Simulation summary

[PBE+D3(BJ)] HfSnS4 [C2/m, monoclinic]: mean distance from the Hf site to its 6 nearest neighbours = 2.558 Å
[HSE06@PBE] Pb2In2O5 [Ima2]: calculated band gap = 2.37 eV
[AM05] VFeBi [F-43m, cubic]: hole mass (harmonic mean over directions) = 1.069 m_e, shear modulus (Hill average) = 29.94 GPa, Young's modulus (Hill average) = 84.46 GPa, elastic constant C11 = 269.5 GPa, elastic constant C12 = 101.1 GPa
[LDA] Cd3Hg2Te5 [I-4m2, tetragonal]: volume = 33.4 Å³/atom
[LDA] NaLiPdH4 [I-4m2] (remark: doubtful): hole mass (harmonic mean over directions) = 1.575 m_e
[GGA-PBEsol] O3-NaCrO2 [R-3m, rhombohedral], cell parameters taken from NaMoO2: net moment = 0.75 μB/atom
[SevenNet-l3i5 (machine-learned potential)] Sn2GeSi [R3m, rhombohedral]: volume = 28.1 Å³/atom
[PBE+U] Sr4Mn6O18I [I23]: energy of formation = -2.03 eV/atom
[rSCAN] Cd2Hg2Cl3I5 [Pmm2, orthorhombic], +3% isotropic strain within the (001) plane: mean electron mass = 0.27 m_e
[GGA-PBE] La3ScBr3 [Pm-3m, cubic], cell parameters taken from La3GaBr3: density of states within about 0.2 eV of the Fermi level = 1.302 states/eV per atom
[HSEsol] Mg4CuO5 [I4/m, tetragonal]: net moment = 0.10 μB/atom
[MEAM (force field)] Y3Pd4 [R-3, rhombohedral], ε_[0001] = +4.5%, uniaxial: volume = 20.7 Å³/atom
[r²SCAN] L10 PtHg: elastic Debye temperature = 176.9 K; vs measured: PtHg (tetragonal, P4/mmm): Debye temperature 206 K (199Hg Mössbauer recoil-free fraction)
[MACE-MPA-0 (machine-learned potential)] LaRh2InSn [I4mm, tetragonal] (remark: without LO-TO splitting): top optical phonon = 202 cm-1
[GW (G₀W₀@PBE)] SiGe [R-3m, rhombohedral]: calculated smallest direct gap = 1.419 eV
[RPBE] TaRuNi2 [P4/mmm, tetragonal]: volume = 13.5 Å³/atom
[LDA] Ge9Si [R3m, rhombohedral]: calculated band gap = 0.20 eV
[r²SCAN] ScInO3 [R32]: lattice constant a = 5.423 Å, lattice constant c = 14.53 Å, density = 5.594 g/cm³, mean distance to the nearest neighbour = 2.103 Å, shortest distance from O to its first shell of neighbours = 2.081 Å, longest distance from O to its first shell of neighbours = 2.272 Å
[PET-OMat-S (machine-learned potential)] WGe2SiO8 [Cmm2, orthorhombic]: volume = 10.0 Å³/atom
[GGA-PBE] hexagonal Y2O3 [P-3m1, trigonal]: volume = 13.8 Å³/atom; vs measured: Y2O3 (Ia-3): volume 14.89 Å³/atom (diffraction)
[CHGNet 0.3.0 (machine-learned potential)] cubic BaTiO3 [Pm-3m], +1.6% biaxial strain in the (110) plane: volume = 13.4 Å³/atom; vs measured: unstrained BaTiO3 (Pm-3m): volume 12.86 Å³/atom (diffraction)
[SevenNet-0 (machine-learned potential)] NbSi4C5 [I-4m2, tetragonal], ε_[001] = +1%, uniaxial: energy relative to the unstrained cell = 0.592 meV/atom, uniaxial stress, positive in tension = 1.703 GPa
[GGA-PBEsol] Ba2LaTaO6 [Pmm2], at 8 GPa: volume = 15.8 Å³/atom
[rSCAN] hexagonal NiSe [P63/mmc]: density of states within about 0.4 eV of the Fermi level = 0.646 states/eV per atom
[WC] WMoCu5Ir [Amm2] (remark: doubtful: it includes the strain energy of another functional's geometry): energy of formation = 0.23 eV/atom
[r²SCAN] Hf2TiVO8 [Cm, monoclinic], ε_[001] = -1.5%, uniaxial (remark: doubtful): hole mass (harmonic mean over directions) = 6.561 m_e
[PBE+D3(BJ)] delta-AuSn [P63/mmc, hexagonal]: volume = 23.1 Å³/atom; vs measured: volume 22.35 Å³/atom (diffraction)
[rev-vdW-DF2] CoCl2 [C2/m, monoclinic] (remark: not the ground state): mean distance from the Co site to its 6 nearest neighbours = 2.414 Å
[GFN1-xTB (tight binding)] PbGeSi14 [P-42m, tetragonal], ε_[001] = +0.8%, uniaxial: energy relative to the unstrained cell = 0.363 meV/atom, uniaxial stress, positive in tension = 0.623 GPa
[GGA-PBEsol] InGaN2 [P3m1]: mean electron mass = 0.05 m_e
[PET-OMAD-S (machine-learned potential)] L11 PtCu [R-3m]: volume = 13.4 Å³/atom
[GFN1-xTB (tight binding)] Al3PAs2 [Imm2, orthorhombic], +2% [010] uniaxial strain, lateral dimensions fixed: energy relative to the unstrained cell = 3.022 meV/atom, uniaxial stress, positive in tension = 2.200 GPa